DFT results

Compound & Space group & System & Functional & Remark & Result & measured \\
\hline
KAgO & Cmme, #67 & - & hybrid DFT (HSE06) & - & theoretical E$_{gap}$ 2.70 eV & - \\
Cs2LiLuBr6 & P-3m1 & - & DFT (PBEsol) & - & calculated density 4.70 g cm⁻³ & - \\
La$_{5}$MgAl$_{2}$ & Amm2, #38 & - & DFT (PBEsol) & - & magnetic moment 0.00 μ_B/atom & - \\
SrBiO$_{2}$Br & Cmcm, #63 & - & DD-RSH-CAM with spin-orbit coupling & - & theoretical E$_{gap}$ 5.09 eV & - \\
Sm2O2S & P-3m1 & - & hybrid DFT (HSE06) & 4f levels left out & theoretical smallest direct band-gap energy E$_{g}$,dir 4.42 eV & - \\
silver tetrachloroaurate (AgAuCl$_{4}$) & C2/c, #15 & - & optB86b-vdW & - & E$_{form}$ -0.52 eV/atom & - \\
titanium monoarsenide (TiAs) & Fm$\bar{3}$m, #225 & - & linear response in PBEsol & - & electron-phonon mass enhancement parameter λ 0.74 & - \\
Ba2ReO5(CN) & P4mm & - & r²SCAN+rVV10 & - & minimum optical vibrational frequency -155 cm⁻¹; highest phonon frequency at Γ with the non-analytical term correction 2075 cm⁻¹ & - \\
Na$_{3}$SbTe$_{4}$ & I$\bar{4}$3m, #217 & - & r²SCAN+rVV10 & - & E$_{form}$ -0.63 eV/atom & - \\
NaHg$_{3}$ & P6$_{3}$/mmc, #194 & wavelength: 800, thickness: 10 & DFT (PBEsol) & - & lowest of the three principal plasma energies 5.45 eV; second-largest principal plasma energy ħω_p as a fraction of the largest 0.85; reflectance (800 nm) 63 %; plasmonic quality factor −ε$_{1}$/ε$_{2}$ at 800 nm 0.23; CIELAB lightness 86; a* -2 & - \\
LiMg$_{4}$Au$_{5}$Ge$_{5}$ & I$\bar{4}$, #82 & - & DFT (PBEsol) & - & calculated density 8.32 g cm⁻³; N(E$_{F}$) 0.38 per eV per atom & - \\
WO3 & Cm & - & r²SCAN+U & - & volume 13.9 Å³/atom & WO3 (P21/c): volume 13.24 Å³/atom (diffraction) \\
perovskite-type rubidium niobate & Amm2, #38 & - & hybrid DFT (HSE06) & - & theoretical smallest direct band-gap energy E$_{g}$,dir 4.66 eV & - \\
YbRh$_{2}$Ge$_{2}$ & I4/mmm, #139 & - & DFT (r2SCAN) & - & calculated density 9.95 g cm⁻³; E$_{compound}$ − E$_{competing}$ phases -86 meV per atom; E$_{coh}$ 5.04 eV/atom; N(E$_{F}$) 0.49 per eV per atom & - \\
LiTlSe & P4/nmm, #129 & - & DD-r²SCANH with spin-orbit coupling & - & theoretical E$_{gap}$ 1.37 eV & - \\
rhombohedral CaSnN2 & R-3m & - & DFT (r2SCAN) & - & E$_{form}$ -0.59 eV/atom & - \\
PtBe & P213 & - & DFT (r2SCAN) & - & volume 11.8 Å³/atom & - \\
KInF4 & Cmc21 & - & DFT (r2SCAN) & - & maximum e$_{33}$ over all orientations 0.57 C/m² & - \\
LaAuAl & I41md & - & DFT (r2SCAN) & - & magnetic moment 0.00 μ_B/atom & - \\
NaBe2P2 & P-3m1 & - & DFT (r2SCAN) & - & volume 15.7 Å³/atom & - \\
Sr3PbS4 & P4/mmm & - & DFT (r2SCAN) & - & magnetic moment 0.00 μ_B/atom & - \\
tantalum oxide phosphate (TaO(PO$_{4}$)) & P$\bar{4}$m2, #115 & - & DFT (r2SCAN) & - & theoretical smallest direct band-gap energy E$_{g}$,dir 4.23 eV & - \\
NaSrP & Pnma, #62 & - & DFT (r2SCAN) & - & theoretical E$_{gap}$ 1.93 eV & - \\
TlGa$_{2}$Cl$_{7}$ & C2, #5 & - & DFT (r2SCAN) & - & highest zone-centre vibrational wavenumber excluding the longitudinal-optical (LO) shift 406 cm⁻¹; position of the strongest Raman peak between 120 and 400 cm⁻¹ 361 cm⁻¹; Raman efficiency of the most intense line between 120 and 400 cm⁻¹ 119.5 10⁻⁹ per cm and steradian; total Raman efficiency S$_{tot}$ in the 120–400 cm⁻¹ window without LO lines 313.8 10⁻⁹ per cm and steradian; peak area of the strongest Raman mode in the 120–400 cm⁻¹ region normalized to the area of the entire spectrum 24 % & - \\
BaRuP & P4/nmm, #129 & - & DFT (r2SCAN) & - & width of the photon-energy interval showing hyperbolic behaviour 0.00 eV; chroma in the L*a*b* color space 10; CIELAB lightness 66; a* 10; color coordinate b* 0.00; lowest of the three principal plasma energies 1.78 eV & - \\
Ba$_{3}$(BO$_{3}$)As & P6$_{3}$/mmc, #194 & - & DFT (r2SCAN) & - & E$_{form}$ -2.54 eV/atom & - \\
ThPa$_{3}$Co$_{4}$Sn$_{4}$ & R3m, #160 & - & DFT (r2SCAN) & - & theoretical E$_{gap}$ 0.00 eV & - \\
Re$_{8}$RuAl$_{2}$Si$_{3}$ & P4/mmm, #123 & no spin & DFT (r2SCAN) & - & calculated density 15.12 g cm⁻³; E$_{coh}$ 6.59 eV/atom; N(E$_{F}$) 0.336 per eV per atom & - \\
Mg$_{4}$As$_{2}$N & I4/mmm, #139 & - & DFT (r2SCAN) & - & volume 16.8 Å³/atom & - \\
BeIn$_{2}$F$_{4}$ & Pnma, #62 & - & DFT (r2SCAN) & - & theoretical Kane energy at the minimum direct band gap 0.19 eV & - \\
lanthanum monochloride (LaCl) & R$\bar{3}$m, #166 & - & r²SCAN+rVV10 & - & spin polarization of the current (negative for minority spin) 64 %; Fermi velocity (RMS average) 2.24 10⁵ m/s; lowest plasma frequency ω$_{p}$ along any direction 0.22 eV; ρ$_{0λ}$ 144.5 10⁻¹⁶ Ω m²; best-axis resistivity scaling figure of merit ρ$_{0}$ × λ 101.4 10⁻¹⁶ Ω m²; resistivity–mean free path product along the least favorable axis 951.5 10⁻¹⁶ Ω m² & - \\
Li$_{2}$C$_{3}$O$_{6}$(OH)$_{2}$ & C2/m, #12 & - & r²SCAN+D4 & - & calculated density 1.69 g cm⁻³ & - \\